Simulation summary

Fe4Ta4TiV3 (P2/m) was studied in DFT-HSE06, where its calculated E_g equals 0.0 eV. Within DFT-r2SCAN, Al3Cu12Ti (Fmm2) (-0.5% uniaxial strain along [100]) is found to have a longest Cu–neighbour distance in the first coordination sphere of 2.658 Å and a mean strain normal to the load axis of 0.123 %. As2Fr9Sb (Immm) was studied in DFT-HSE06, where its calculated E_g equals 0.4 eV. Ge3Si (P21/m) (-2% biaxial strain in the (001) plane) was studied in DFT-r2SCAN (remark: doubtful: the gap is so narrow that the bands may be crossed or inverted), where its calculated E_g equals 0.1 eV. Within HSE06+D3(BJ), Mo2NbSe4Te2 (P-6m2) is found to have a magnetic moment per atom of 0.1 μ_B/atom. Mg3Pd2Y (P6/mmm) was studied in optB86b-vdW, where its formation enthalpy equals -0.5 eV/atom. Within DFT-r2SCAN, scheelite NbO4Y (at 1.5 GPa) is found to have a length of lattice vector a of 5.184 Å, a unit-cell parameter c of 10.93 Å, a ρ of 5.560 g/cm^3, a mean distance to the closest neighbouring atom of 1.949 Å, a smallest first-neighbour distance of oxygen of 1.873 Å and a longest O–neighbour distance in the first coordination sphere of 1.873 Å. Experimentally, NbO4Y (fergusonite, tetragonal, I41/a) at ambient pressure has a density of 5.7 g/cm³ (natural mineral). Experimentally, NbO4Y (scheelite, I41/a) at ambient pressure has a = 5.16, c = 10.91 Å. Within DFT-r2SCAN, Cu3V (P63/mmc) (remark: not the ground state) is found to have an atomic volume of 12 A^3/atom. Within DFT (LDA), CoCuPdPt (Pmmm) is found to have an average DOS within approximately ±0.2 eV of the Fermi level of 1.457 states/eV per atom, a spin polarisation in the vicinity of the Fermi level of -67.99 % and a maximum local spin moment of 1.817 Bohr magnetons. Within DFT-HSE06, HfV3C3Si (R3m) (on the lattice of HfTa3C3Si) is found to have an average DOS within approximately ±0.2 eV of the Fermi level of 0.517 states/eV per atom. Within DFT-r2SCAN, GeRu5 (Cmmm) is found to have an atomic volume of 14 A^3/atom. BiGd4N4Sb (P4/mmm) was studied in MACE-MPA-0 (machine-learned potential) (remark: doubtful: it relaxed to a cell whose proportions differ from the given one's by over 8%), where its formation enthalpy equals -0.9 eV/atom. Ca2IrRhZn4 (Amm2) was studied in vdW-DF-cx, where its average DOS within approximately ±0.2 eV of the Fermi level equals 0.400 states/eV per atom. Within DFT-r2SCAN, F6NaRh (R-3) is found to have a length of lattice vector a of 5.089 Å, a ρ of 3.635 g/cm^3 and a mean distance to the closest neighbouring atom of 1.921 Å. Experimentally, it has a = 5.24, c = 14.62 Å (powder XRD). BaSr2Sc4O9 (R-3m) was studied in DFT-PBEsol, where its m_e* equals 0.60 m₀. BrF3K2Pd (Amm2) was studied in DFT-PBEsol, where its incompressibility equals 22 GPa. Within DFT-r2SCAN, LaYIr2Zn (Pmmn) (at 6 GPa) is found to have an atomic volume of 20 A^3/atom. Cd5SSeTe3 (R3m) (R3m order with 14% unlike pairs) was studied in DFT-HSE06, where its calculated E_g equals 1.0 eV. Within DFT-HSE06, Au4Ge3SiY4 (Cm) (+2.4% biaxial strain in the (010) plane, other dimensions held) is found to have a calculated E_g of 0.0 eV. FeRu4In5 (P4/mmm) (at 7.5 GPa) was studied in MACE-MPA-0 (machine-learned potential), where its atomic volume equals 16 A^3/atom. CsSbSeTe (R3m) was studied in DFT-r2SCAN, where its formation enthalpy equals -0.7 eV/atom. Within PET-OMat-S (machine-learned potential), SeSn3Te2 (P-3m1) (P-3m1 order with 17% unlike pairs) is found to have an atomic volume of 31 A^3/atom. Within DFT-HSE06, cubic CaSiO3 perovskite (Pm-3m) (-1.5% biaxial strain in the (001) plane) (remark: doubtful) is found to have a hole effective mass (harmonic mean over directions) of 0.868 m₀. Ni2Sc7Te2 (Imm2) (+3% uniaxial strain along [100], other dimensions held) was studied in DFT-r2SCAN, where its mean distance to the closest neighbouring atom equals 2.743 Å, its smallest first-neighbour distance of nickel equals 2.616 Å and its longest Ni–neighbour distance in the first coordination sphere equals 3.038 Å.